{"formula": "aluminum orthoarsenate", "sg": "F-43m", "xc": "r2SCAN+D3(BJ)-ATM", "remark": "without LO-TO splitting", "highest zone-center phonon frequency [cm⁻¹]": 1112}
{"formula": "CaHfN2", "sg": "I4_1/amd", "xc": "r²SCAN", "remark": "without LO-TO splitting", "highest zone-center phonon frequency [cm⁻¹]": 563}
{"formula": "AgGaTe2", "sg": "I-42d", "case": "-0.75% uniaxial strain along [110]", "xc": "MACE-MPA-0 (machine-learned potential)", "remark": "without LO-TO splitting", "highest zone-center phonon frequency [cm⁻¹]": 183}
{"formula": "CsNaP2Zn2", "sg": "P-3m1", "xc": "GGA-PBEsol", "remark": "without LO-TO splitting", "highest zone-center phonon frequency [cm⁻¹]": 331}
{"formula": "Bi2S3Sb2Se3", "sg": "R3m", "xc": "PET-OMAD-S+D3(BJ) (machine-learned potential)", "remark": "without LO-TO splitting", "highest zone-center phonon frequency [cm⁻¹]": 272}
{"formula": "BiGa2O8Ta", "sg": "Cmmm", "xc": "r²SCAN", "remark": "without LO-TO splitting", "highest zone-center phonon frequency [cm⁻¹]": 819}
{"formula": "thortveitite-type scandium digermanate", "case": "biaxial ε∥ = +1.5%, (100) plane", "xc": "GGA-PBEsol", "remark": "without LO-TO splitting", "highest zone-center phonon frequency [cm⁻¹]": 983}
{"formula": "Ti2InC", "sg": "P63/mmc", "xc": "HSE", "remark": "without LO-TO splitting", "highest zone-center phonon frequency [cm⁻¹]": 651}
{"formula": "CHf3Zr", "sg": "Pm-3m", "xc": "r²SCAN", "remark": "without LO-TO splitting", "highest zone-center phonon frequency [cm⁻¹]": 489}
{"formula": "V2Sn", "sg": "I4/mmm", "xc": "LDA", "remark": "without LO-TO splitting", "highest zone-center phonon frequency [cm⁻¹]": 293}
{"formula": "Cl6CsMoNa", "sg": "P312", "case": "biaxial ε∥ = +1.2%, (0001) plane", "xc": "GGA-PBEsol", "remark": "without LO-TO splitting", "highest zone-center phonon frequency [cm⁻¹]": 326}
{"formula": "TaNbWSi6", "sg": "Fmm2", "xc": "PET-MAD-S 1.6 (machine-learned potential)", "remark": "without LO-TO splitting", "highest zone-center phonon frequency [cm⁻¹]": 375}
{"formula": "orthorhombic copper metagermanate", "case": "biaxial ε∥ = +1%, (001) plane", "xc": "r2SCAN+D3(BJ)", "remark": "not the ground state; without LO-TO splitting", "highest zone-center phonon frequency [cm⁻¹]": 867, "experiment": "unstrained CuGeO3 (orthorhombic, Pmma): highest zone-centre phonon = 880 cm⁻¹ (powder, 300 K, FT-Raman spectroscopy)"}
{"formula": "NbMoGe2", "sg": "Imm2", "xc": "PET-OMat-S (machine-learned potential)", "remark": "without LO-TO splitting", "highest zone-center phonon frequency [cm⁻¹]": 277}
{"formula": "S2Se4Sn2Ti", "sg": "P-3m1", "case": "biaxial ε∥ = +3%, (0001) plane", "xc": "r2SCAN+D3(BJ)", "remark": "without LO-TO splitting", "highest zone-center phonon frequency [cm⁻¹]": 282}
{"formula": "Mn3NPt antiperovskite", "xc": "SevenNet-0 (machine-learned potential)", "remark": "not the ground state; without LO-TO splitting", "highest zone-center phonon frequency [cm⁻¹]": 391}
{"formula": "S5Sn3Te", "sg": "P31m", "xc": "vdW-DF-C09", "remark": "doubtful: it relaxed to a cell whose proportions differ from the given one's by over 8%; without LO-TO splitting", "highest zone-center phonon frequency [cm⁻¹]": 309}
{"formula": "Ru2CuZn", "sg": "P4mm", "xc": "r2SCAN+rVV10", "remark": "without LO-TO splitting", "highest zone-center phonon frequency [cm⁻¹]": 285}
{"formula": "F6MnSn", "sg": "P-1", "xc": "GGA-PBEsol", "remark": "not the ground state; without LO-TO splitting", "highest zone-center phonon frequency [cm⁻¹]": 540}
{"formula": "AgBrCl", "sg": "P2_1/m", "xc": "r2SCAN+D3(BJ)", "remark": "without LO-TO splitting", "highest zone-center phonon frequency [cm⁻¹]": 242}
{"formula": "TaSe2", "sg": "R-3m", "case": "+1% biaxial strain in the (0001) plane", "xc": "optB88-vdW", "remark": "without LO-TO splitting", "highest zone-center phonon frequency [cm⁻¹]": 251}
{"formula": "Cu3In2Ni", "sg": "P-3m1", "case": "+2.4% biaxial strain parallel to (10-10), zero out-of-plane strain", "xc": "r²SCAN", "remark": "without LO-TO splitting", "highest zone-center phonon frequency [cm⁻¹]": 185}
{"formula": "TiV", "sg": "Imma", "xc": "GGA-PBEsol", "remark": "without LO-TO splitting", "highest zone-center phonon frequency [cm⁻¹]": 270}
{"formula": "TiTa4Mo", "sg": "C2/m", "case": "+1.5% uniaxial strain along [100]", "xc": "GGA-PBEsol", "remark": "without LO-TO splitting", "highest zone-center phonon frequency [cm⁻¹]": 241}